Crystal & Space group & Case & Functional & Result \\
\hline
Cr11Si24Te & C2 & no spin & r²SCANh & enthalpy of formation 0.1 eV per atom \\
CsCl-type RuSi & No. 221 & - & r2SCAN meta-GGA & bulk modulus K 281 GPa \\
AlGa$_{12}$Y$_{4}$ & No. 229 & (111) surface plane & r2SCAN meta-GGA & r2SCAN energy change on adsorption of NH$_{3}$ without dissociation -1.16 eV \\
Be$_{2}$MgTe$_{3}$ & No. 9 & - & vdW-DF3-opt2 & magnetic moment 0.0 Bohr magnetons per atom \\
Ta$_{3}$RuLu$_{12}$O$_{28}$ & No. 5 & - & r2SCAN meta-GGA & maximum local magnetic moment 1.55 μ_B; magnetic polarization J 0.00 T; magnetic energy difference ΔE = E$_{other}$ − E$_{FM}$ (lowest-energy other order) -3 meV per magnetic atom \\
HfZnN$_{2}$ & No. 33 & (110) surface plane & r2SCAN meta-GGA & valence band maximum below the vacuum level 4.5 eV \\
WC-type RuB & - & (11$\bar{2}$1) surface plane & r²SCAN+rVV10 & surface energy per unit area 3.2 J/m^2 \\
TiSiO$_{4}$ & No. 65 & (100) surface plane & r2SCAN meta-GGA & surface energy per unit area 0.9 J/m^2 \\
LaCu5Sn & P63/mmc & (10-10) surface & r2SCAN meta-GGA & surface energy per unit area 1.2 J/m^2 \\
IrNiMg & No. 74 & (211) surface plane & r2SCAN meta-GGA & surface energy per unit area 1.9 J/m^2 \\
Ru$_{16}$SnBi$_{7}$O$_{48}$ & No. 8 & - & r2SCAN meta-GGA & shear elastic modulus 64 GPa; elastic modulus 167 GPa \\
ThSbSe & No. 129 & - & r2SCAN meta-GGA & bulk modulus K 84 GPa \\
ScBiSe$_{3}$ & No. 11 & - & r2SCAN meta-GGA & calculated direct gap E$_{g}$^dir 1.41 eV \\
Bi$_{3}$Pt$_{2}$Ca$_{3}$ & No. 63 & - & r2SCAN meta-GGA & magnetic moment 0.0 Bohr magnetons per atom \\
NaSc3Te4 & I4/mmm & (100) surface & r2SCAN meta-GGA & r2SCAN energy change on adsorption of NH$_{3}$ without dissociation -1.06 eV \\
GaNaSe$_{2}$ & No. 33 & - & r2SCAN meta-GGA & bulk modulus K 25 GPa \\
AlLaBaO$_{4}$ & No. 19 & - & an estimate of Ce³⁺'s light (PBEsol ΔSCF and a learned potential's force constants, scaled to measurement) & estimated Ce³⁺ 5d–4f photoluminescence (PL) energy 2.94 eV \\
Zr40In10N20S & Cm & no spin & r2SCAN meta-GGA & enthalpy of formation -1.2 eV per atom \\
scheelite WSrO$_{4}$ & No. 88 & - & r2SCAN meta-GGA & shear elastic modulus 35 GPa; elastic modulus 92 GPa \\
GeAs$_{2}$Se$_{4}$ & No. 166 & - & r²SCAN+rVV10, from the elastic constants & longitudinal elastic wave velocity of the polycrystalline aggregate 3.84 km/s; S-wave velocity V$_{S}$ of the polycrystalline aggregate 2.28 km/s; Debye temperature (T$_{D}$) derived from the elastic tensor 257 K \\
ZnMoO4 & P2/c & - & r2SCAN meta-GGA & bulk modulus K 148 GPa \\
Rh$_{2}$CsAs$_{2}$ & No. 139 & - & r2SCAN meta-GGA & magnetic moment 0.0 Bohr magnetons per atom \\
Ni2Mn3O8 & C2/m & - & r²SCAN+U+rVV10 & enthalpy of formation -1.7 eV per atom \\
BiEuO$_{2}$Br$_{2}$ & No. 99 & - & r²SCAN+rVV10 & density 7.49 g/cm³; formation energy with respect to competing phases 2 meV/atom; cohesive energy (E$_{coh}$) 4.29 eV per atom; Fermi-level density of states 0.43 per eV per atom \\